Compound & Space group & System & Theory & Remark & Result & expt. \\
\hline
USbAsO6 & - & sheet, +2% biaxial strain in its plane & MGGAC & doubtful & ionization potential (IP) 7.03 eV & - \\
MgH2 & Fm-3m & - & GAM & - & volume 9.2 Å³/atom & MgH2 (P42/mnm): volume = 10.27 Å³/atom (diffraction) \\
CsLiZrF6 & P312 & -3% biaxial strain in the (0001) plane & HSE & - & εzz (z normal to the (0001) plane) 2.368 % & - \\
CO2 & #136 & - & HSE & - & calculated Eg (direct) 8.953 eV; hole eff. mass (directional harmonic avg.) 2.929 m_0 & - \\
intermetallic IrNi5Cu4 & #123 & - & GGA-PBEsol & - & volume 11.2 Å³/atom & - \\
Ag5Pt2 & I4/mmm & - & MACE-MPA-0 (machine-learned potential) & - & compression modulus 109 GPa & - \\
Al5NAs2Sb2 & #8 & at 2 GPa & GGA-PBEsol & - & DOS near EF (about ±0.2 eV) 0.105 states/eV per atom & - \\
TaSn2S2Se4 & P3m1 & - & LDA & - & DOS near EF (about ±0.2 eV) 0.292 states/eV per atom & - \\
MgSnCl6 & R-3 & - & TASK & - & hole eff. mass (directional harmonic avg.) 1.337 m_0 & - \\
MgSc5Mn3Ni3 & Imm2 & - & GGA-PBEsol & - & volume 15.6 Å³/atom & - \\
AlInAsSb & #11 & on the lattice of InAlPSb & GGA-PBEsol & - & DOS near EF (about ±0.2 eV) 0.353 states/eV per atom & - \\
BaCuSb & P63/mmc & +1.5% biaxial strain in the (10-10) plane & MS1 & - & elastic strain energy 2.850 meV atom⁻¹; average in-plane stress (tensile positive) 1.301 GPa & - \\
GaKOSe & #25 & - & r²SCAN & - & formation enthalpy -1.29 eV per atom & - \\
strontium lithium silver phosphide (Sr2LiAgP2) & #25 & - & SCAN+rVV10 & doubtful: it includes the strain energy of another functional's geometry & formation enthalpy -0.96 eV per atom & - \\
thallium nickel hydride (Tl2NiH4) & #139 & - & PET-OMat-S (machine-learned potential) & - & formation enthalpy 0.19 eV per atom & - \\
Ga5Al3As8 & Cm & - & optB86b-vdW & - & calculated band gap Eg 0.79 eV & - \\
strontium palladium oxide (SrPdO3) & #194 & on the lattice of BaPdO3 & BEEF-vdW & - & hole eff. mass (directional harmonic avg.) 2.480 m_0 & - \\
MnBiNO & P4/nmm & at 12 GPa & GGA-PBEsol & - & volume 12.1 Å³/atom & - \\
intermetallic CrPb2 & #180 & - & LAK & - & DOS near EF (about ±0.2 eV) 0.506 states/eV per atom; spin polarisation in the vicinity of the Fermi level 10.04 %; max. atomic spin moment ms 4.168 μ_B & - \\
platinum palladium vanadium silicide (PtPdV6Si4) & #6 & -1% uniaxial strain along [010] & GGA-PBEsol & - & volume 13.1 Å³/atom & - \\
Mg2Pb3Se3S2 & Imm2 & -0.75% uniaxial strain along [100] & revTPSS & - & calculated Eg (direct) 0.885 eV & - \\
Bi2Sr2O2Se3 & #12 & - & r²SCAN & - & volume 24.8 Å³/atom & Bi2Sr2O2Se3 (P21/c): volume = 24.33 Å³/atom (295 K, diffraction) \\
Mo3TaS7Se & #156 & - & SOGGA & - & DOS near EF (about ±0.4 eV) 0.189 states/eV per atom & - \\
Sn3Cu2GeTe6 & #12 & - & PET-OMAD-S (machine-learned potential) & - & compression modulus 57 GPa & - \\
ilmenite SnZnO3 & - & +0.5% uniaxial strain along [0001] & PBE0@PBE & - & calculated Eg (direct) 4.143 eV & unstrained SnZnO3 (R-3): optical gap = 3.7 eV (at an unstated temperature, by optical absorption) \\
copper bismuth oxide (CuBiO2) & #28 & - & rev-vdW-DF2 & - & lowest ω_opt(Γ) (< 0 if imaginary) -109.1 cm^-1 & - \\
AsFBr2 & Cm & - & HSE06+D3(BJ) & doubtful: it relaxed to a cell whose proportions differ from the given one's by over 8% & formation enthalpy -1.12 eV per atom & - \\
intermetallic Ag8In3Sn & #160 & - & HSE & - & volume 20.5 Å³/atom & - \\
GdPdSn & P-62m & - & LDA & - & DOS near EF (about ±0.2 eV) 0.326 states/eV per atom; spin polarisation in the vicinity of the Fermi level 7.00 %; max. atomic spin moment ms 7.185 μ_B & - \\
NbW3S7Te & P3m1 & - & LDA & - & calculated band gap Eg 0.00 eV & - \\
CsCl-type LaIn & Pm-3m & - & PET-MAD-S 1.6 (machine-learned potential) & - & formation enthalpy -0.60 eV per atom & - \\
sodium aluminum nickel oxide (Na2AlNiO4) & #10 & at 6 GPa & r2SCAN0 & not the ground state & max. atomic spin moment ms 0.999 μ_B & - \\